| Formula | Space group | Theory | Result | lab value |
|---|---|---|---|---|
| CeNCl | P4/nmm | HSE | calculated smallest direct gap 2.59 eV | - |
| rubidium copper iridium fluoride Rb2CuIrF6 | No. 225 | HSE | calculated smallest direct gap 2.74 eV | - |
| BaCdAsI | No. 164 | HSE | calculated smallest direct gap 1.21 eV | - |
| strontium silver antimonide SrAgSb | No. 194 | r²SCAN | calculated smallest direct gap 0.67 eV | - |
| CsLi(NH2)2 | P6222 | HSE | calculated smallest direct gap 3.86 eV | - |
| barium strontium calcium telluride BaSrCa2Te4 | No. 194 | HSE | calculated smallest direct gap 3.07 eV | - |
| radium zirconium oxide RaZrO3 | No. 221 | HSE | calculated smallest direct gap 4.84 eV | - |
| vanadium oxide V2O5 | No. 43 | r²SCAN+rVV10 | calculated smallest direct gap 2.94 eV | V2O5 (Pmmn): smallest direct gap 2.3 eV (powder, diffuse reflectance) |
| Li2CaSiO4 | No. 121 | r²SCAN | calculated smallest direct gap 6.72 eV | - |
| RhTeI | No. 12 | HSE | calculated smallest direct gap 1.32 eV | - |
| TlAg2RhF6 | R3 | HSE | calculated smallest direct gap 3.50 eV | - |
| Rb2ZnGeO4 | No. 36 | HSE | calculated smallest direct gap 4.58 eV | - |
| Tl2Cu2ZrS4 | C2/m | HSE | calculated smallest direct gap 1.06 eV | - |
| SrAg2GeSe4 | I222 | HSE | calculated smallest direct gap 0.76 eV | - |
| cristobalite-type BPO4 | I-4 | HSE | calculated smallest direct gap 9.63 eV; crystal density 2.73 g/cm³; ΔE vs. competing phases -199 meV/atom | density 2.804 g/cm³ (tetragonal, X-ray density, grown by chemical transport) |
| NbOBr2 | No. 5 | HSE | calculated smallest direct gap 1.99 eV | - |